{"formula": "Ti2V3MoN6", "sg": "P3m1", "xc": "PBE", "ΔE_f [eV per atom]": -1.09}
{"formula": "ordered In0.5Ga0.125Sc0.375N", "sg": "P3m1", "xc": "PET-OMAD-S (machine-learned potential)", "shear modulus (VRH average) [GPa]": 50.60, "polycrystalline Young's modulus (Hill) [GPa]": 135.6, "elastic stiffness constant C11 [GPa]": 219.9, "elastic stiffness constant C12 [GPa]": 115.7, "elastic stiffness constant C13 [GPa]": 101.0, "elastic stiffness constant C33 [GPa]": 199.9}
{"formula": "Na2HgO2", "sg": "I4/mmm", "case": "under biaxial strain of +2.4% in the (001) plane, other dimensions fixed", "xc": "PET-OMat-S (machine-learned potential)", "strain energy [meV atom⁻¹]": 4.495, "⟨σ_∥⟩ (tension positive) [GPa]": 1.735}
{"formula": "La2FeZrS6", "sg": "Fm-3m", "xc": "SevenNet-0 (machine-learned potential)", "ΔE_f [eV per atom]": -1.38}
{"formula": "WZ AlAs", "xc": "r2SCAN+rVV10", "calculated lowest direct bandgap [eV]": 2.286, "lab value": "AlAs (F-43m): smallest direct gap = 3.01 eV (300 K)"}
{"formula": "YSc2N3", "sg": "C2/m", "xc": "PBE0", "calculated lowest direct bandgap [eV]": 2.400}
{"formula": "ordered Sn0.5Ge0.25Si0.25O2", "sg": "Cmmm", "xc": "rigid-ion Morse (force field)", "shear modulus (VRH average) [GPa]": 130.4, "polycrystalline Young's modulus (Hill) [GPa]": 333.9, "Hill-averaged Poisson ratio": 0.281, "longitudinal wave speed c_L in a polycrystal [km s⁻¹]": 8.284, "shear sound speed (polycrystalline) [km s⁻¹]": 4.576, "θ_D from elastic constants [K]": 696.4}
{"formula": "ScPb2BiO6", "sg": "Imm2", "xc": "PBE", "electron effective mass [m_0]": 0.66}
{"formula": "rock-salt YSb", "xc": "HSE06", "calculated energy gap [eV]": 0.00}
{"formula": "PbTiO3", "case": "sheet", "xc": "LDA", "remark": "doubtful", "EA [eV]": 2.44}
{"formula": "α-Ti", "sg": "P63/mmc", "xc": "PBE", "elastic stiffness constant C13 [GPa]": 75.47, "elastic stiffness constant C33 [GPa]": 189.0, "elastic stiffness constant C44 [GPa]": 43.33, "Hill-averaged Poisson ratio": 0.320, "longitudinal wave speed c_L in a polycrystal [km s⁻¹]": 6.128, "shear sound speed (polycrystalline) [km s⁻¹]": 3.150, "lab value": "C13 = 69.4 GPa (single crystal), C33 = 181 GPa (α (hcp), single crystal, 298 K), C44 = 46.5 GPa (α (hcp), single crystal, 298 K), Poisson's ratio = 0.34 (>99% purity), longitudinal speed of sound = 6100 m/s (298 K), transverse speed of sound = 3.12 km/s (at room temperature)"}
{"formula": "Sr2AlBiO6", "sg": "P4/mmm", "xc": "MACE-MPA-0 (machine-learned potential)", "B_0 [GPa]": 127}
{"formula": "HfSn3O8", "sg": "I-42m", "case": "5 GPa", "xc": "r2SCAN+rVV10", "m_h* (harmonic average over directions) [m_0]": 1.518}
{"formula": "Ga2CO", "sg": "P-6m2", "xc": "PBEsol", "elastic stiffness constant C33 [GPa]": 236.3, "elastic stiffness constant C44 [GPa]": 101.2, "Hill-averaged Poisson ratio": 0.309, "longitudinal wave speed c_L in a polycrystal [km s⁻¹]": 6.439, "shear sound speed (polycrystalline) [km s⁻¹]": 3.385, "θ_D from elastic constants [K]": 495.2}
{"formula": "Ba2FeTaO6", "sg": "Fm-3m", "xc": "PBEsol", "remark": "doubtful: the gap is so narrow that the bands may be inverted", "electron effective mass [m_0]": 0.67}
{"formula": "Re2SSe3", "case": "sheet", "xc": "r2SCAN", "D(E) averaged from about 0.2 eV below to about 0.2 eV above E_F [states/eV per atom]": 0.260}